Computed values

* trigonal ordered Mg₀.₅Cd₀.₂₅Zn₀.₂₅Te (space group P3m1), P3m1 order with 20% unlike pairs: SevenNet-0 (machine-learned potential) atomic volume 33.7 Å³ per atom
* tetragonal ordered Hf₀.₂₅Zr₀.₇₅S₂ (space group P4̄m2): MACE-MPA-0 (machine-learned potential) atomic volume 20.9 Å³ per atom
* rhombohedral CoNiSi₄ (cobalt nickel silicide) (space group R3̄m), -1% uniaxial strain along [11-20]: PBEsol atomic volume 12.6 Å³ per atom
* tetragonal Sb1 Te4 (space group P4/mcc): PET-OMAD-S (machine-learned potential) atomic volume 30.9 Å³ per atom
* monoclinic ordered PtPdGe₀.₅Si₁.₅ (space group Pm), at 15 GPa: PBEsol atomic volume 14.1 Å³ per atom
* cubic C3 Ge5 (space group P4̄3m): PBEsol atomic volume 14.4 Å³ per atom
* ZrTi5 (space group P-6m2), at 5 GPa: EAM (force field) atomic volume 18.0 Å³ per atom
* orthorhombic Tl₂Cu₂SnS₄ (thallium copper tin sulfide) (space group Ibam), -1.2% biaxial strain in the (100) plane: PET-OMat-S (machine-learned potential) atomic volume 23.3 Å³ per atom [observed: unstrained Tl2Cu2SnS4 (Ibam): volume 22.58 Å³/atom (175 K, diffraction)]
* trigonal S1 Se1 Zr1 (space group P3m1): PBE+D3(BJ) atomic volume 23.1 Å³ per atom
* rhombohedral Li₂TiWO₆ (lithium titanium tungsten oxide) (space group R3), at 6 GPa: PET-OMat-S (machine-learned potential) atomic volume 10.3 Å³ per atom
* tetragonal niobium pentoxide (space group I4/mmm): SevenNet-l3i5 (machine-learned potential) atomic volume 19.7 Å³ per atom [observed: Nb2O5 (C2/c): volume 11.91 Å³/atom (diffraction)]
* orthorhombic PtPdSi₂ (platinum palladium silicide) (space group Pmn2₁), -1.5% uniaxial strain along [100]: PET-OMAD-S (machine-learned potential) atomic volume 14.7 Å³ per atom
* rhombohedral Sn₄PbGe₅ (tin lead germanide) (space group R3m): rSCAN atomic volume 29.7 Å³ per atom
* rhombohedral NaErS₂ (sodium erbium sulfide) (space group R3̄m): PET-OMat-S (machine-learned potential) atomic volume 22.5 Å³ per atom [observed: volume 22.11 Å³/atom (293 K, diffraction)]
* trigonal ordered CdS₀.₅Te₀.₅ (space group P3m1): LDA atomic volume 28.8 Å³ per atom
* hexagonal HfWN₂ (hafnium tungsten nitride) (space group P6̄m2): PET-OMAD-S (machine-learned potential) atomic volume 10.6 Å³ per atom
* rhombohedral BaAl₂HfO₆ (barium aluminum hafnium oxide) (space group R32): PBEsol atomic volume 10.8 Å³ per atom
* trigonal Sn₂HfS₆ (tin hafnium sulfide) (space group P3̄m1), -3% biaxial strain in the (0001) plane: PET-OMAD-S+D3(BJ) (machine-learned potential) atomic volume 20.0 Å³ per atom
* hcp V (space group P63/mmc): PBE atomic volume 13.8 Å³ per atom [observed: V (Im-3m): volume 13.83 Å³/atom (298 K, diffraction)]
* cubic potassium manganese fluoride, -1% biaxial strain in the (001) plane: PBEsol atomic volume 14.4 Å³ per atom [observed: unstrained KMnF3 (Pm-3m): volume 14.68 Å³/atom (240 K, diffraction)]
* 2H-WSe2 (space group P63/mmc): GFN1-xTB (tight binding) atomic volume 18.9 Å³ per atom [observed: volume 20.26 Å³/atom (diffraction)]
* CdSiO3 (space group R-3c): PBEsol atomic volume 9.4 Å³ per atom [observed: CdSiO3 (P21/c): volume 12.62 Å³/atom (293 K, diffraction)]
* tetragonal Sr₃Hf₂ZrO₉ (strontium hafnium zirconium oxide) (space group P4/mmm), -3% biaxial strain in the (001) plane: SevenNet-l3i5 (machine-learned potential) atomic volume 13.7 Å³ per atom
* cubic sodium thallide (space group Fd3̄m): r2SCAN+SOC atomic volume 25.9 Å³ per atom [observed: volume 25.97 Å³/atom (diffraction)]
* trigonal sulfur (space group P3₁21), +2.4% biaxial strain in the (11-20) plane: PBE+D4 atomic volume 23.3 Å³ per atom [observed: unstrained S (Fddd): volume 25.76 Å³/atom (298 K, diffraction)]
* In2GeGa2Te5 (space group R3m), -1.5% biaxial strain in the (0001) plane: PET-OMat-S (machine-learned potential) atomic volume 27.9 Å³ per atom
* trigonal Hf₂ZrSe₆ (hafnium zirconium selenide) (space group P3̄m1): PET-OMat-S+D3(BJ) (machine-learned potential) atomic volume 24.3 Å³ per atom
* CaCu5-type LaCo₅ (space group P6/mmm), +1% uniaxial strain along [1-100]: MACE-MPA-0 (machine-learned potential) atomic volume 14.6 Å³ per atom [observed: unstrained LaCo5 (P6/mmm): volume 14.96 Å³/atom (diffraction)]
* T-lanthanum cuprate (space group I4/mmm), +3.6% biaxial strain in the (110) plane: PBE atomic volume 14.2 Å³ per atom [observed: unstrained La2CuO4 (Cmce): volume 13.58 Å³/atom (diffraction)]
* tetragonal titanium dioxide (space group P4₂/nmc): r2SCAN atomic volume 9.8 Å³ per atom [observed: TiO2 (P42/mnm): volume 10.41 Å³/atom (diffraction)]
* Y3AlN4 (space group Pm): PBEsol atomic volume 15.4 Å³ per atom
* CdI2-type magnesium bromide: PET-OMat-S+D3(BJ) (machine-learned potential) atomic volume 26.3 Å³ per atom